Zr6B4AsN3 (P63/mmc) (no spin) was studied in DFT-r2SCAN, where its cell volume per atom equals 12.3 A^3/atom.
Within DFT-r2SCAN, Y3BiO7 (Pnma) is found to have a cell volume per atom of 13.8 A^3/atom.
Within DFT-r2SCAN, Ti2IrBe (F-43m) is found to have a cell volume per atom of 13.6 A^3/atom.
Within DFT-r2SCAN, Hf2N2Te (Immm) is found to have a cell volume per atom of 19.1 A^3/atom.
Cs2La6Te9 (P63/mcm) was studied in r2SCAN+rVV10, where its cell volume per atom equals 41.7 A^3/atom.
Sr2CO4 (Pnma) was studied in r2SCAN+rVV10, where its cell volume per atom equals 11.9 A^3/atom.
Within r2SCAN+rVV10, Sc2Ni3ZnSb3 (Imm2) is found to have a cell volume per atom of 18.1 A^3/atom.
Ta4NbRe2Se2 (I4/mmm) was studied in rev-vdW-DF2, where its cell volume per atom equals 18.0 A^3/atom.
Within r2SCAN+rVV10, Mg4TeSe3 (P3m1) is found to have a cell volume per atom of 27.8 A^3/atom.
Within r2SCAN+rVV10, BaAuC6 (Pmm2) is found to have a cell volume per atom of 14.0 A^3/atom.
MnPd15Se32 (P1) was studied in r2SCAN+rVV10, where its cell volume per atom equals 21.7 A^3/atom.
LiZnGe3N5 (P21) was studied in DFT-r2SCAN, where its cell volume per atom equals 11.2 A^3/atom.
Within DFT-PBEsol, TeO2 (I41/a) is found to have a cell volume per atom of 14.9 A^3/atom. When TeO2 (P41212) is measured, the volume is 14.70 Å³/atom (diffraction).
Ag13Zn2 (P-1) was studied in DFT-r2SCAN, where its cell volume per atom equals 17.2 A^3/atom.
Within DFT-HSE06, AlVO(PO4) (C2/c) is found to have a cell volume per atom of 10.4 A^3/atom.
Within DFT-r2SCAN, CsTi3W6Si18N36 (P-6m2) is found to have a cell volume per atom of 13.4 A^3/atom.